RPBE run on perovskite Ti3AlN, +3% strain along the [110] axis, no transverse cell relaxation finished: E_strain = 7.199 meV per atom, applied uniaxial stress (σ > 0 for tension) = 5.149 GPa
MACE-MPA-0 (machine-learned potential) run on ZrSiO4 [F-43m] finished: atomic volume = 24.1 Å^3/atom; vs experimental value: ZrSiO4 (I41/amd): volume 10.97 Å³/atom (diffraction)
AM05 run on TaVO5 [No. 11], under +6.75% shear between [100] and [010] finished: calculated direct gap E_g,dir = 1.575 eV
PBEsol run on Sn2SbTaO6 [No. 87] (remark: doubtful: it includes the strain energy of another functional's geometry) finished: formation enthalpy = -1.68 eV/atom
SCAN run on WS3 [No. 113] (remark: doubtful: it includes the strain energy of another functional's geometry) finished: ΔE relative to P4/nmm = -162.6 meV per atom
PET-OMat-S (machine-learned potential) run on cubic perovskite TlCaF3, lattice fixed to that of CsCaF3 (remark: without LO-TO splitting) finished: top zone-centre optical mode = 339 cm⁻¹
r2SCAN run on Ga3SbAs2 [No. 156] finished: bulk modulus K = 65 GPa
PBE+D3(BJ) run on MgSnO2I2 [No. 25] finished: atomic volume = 22.2 Å^3/atom
r2SCAN+rVV10 run on MoSTe [No. 160] (remark: doubtful: it includes the strain energy of another functional's geometry) finished: formation enthalpy = -0.62 eV/atom
GW (G₀W₀@PBEsol) run on chalcopyrite NaPN2 [No. 122], -0.8% (001) biaxial strain finished: calculated direct gap E_g,dir = 6.699 eV
PBE run on ordered W0.75Mo0.25O3 [No. 99] (remark: doubtful: it includes the strain energy of another functional's geometry) finished: formation enthalpy = -2.12 eV/atom
MACE-MPA-0 (machine-learned potential) run on CdSnSe2 [P-4m2] finished: atomic volume = 34.3 Å^3/atom
HSE03 run on WO2, free-standing 2D crystal finished: ionisation energy = 6.90 eV
PBEsol+SOC run on Mg4As2Se [No. 187] finished: hole conductivity effective mass (directional harmonic mean) = 0.462 m_0
rev-vdW-DF2 run on hexagonal BN, +1.6% strain along the [11-20] axis, no transverse cell relaxation finished: m_e* = 0.52 m_0
PBEsol run on HgZn7Te8 [Pm], +3% biaxial strain in the (010) plane finished: m_e* = 0.05 m_0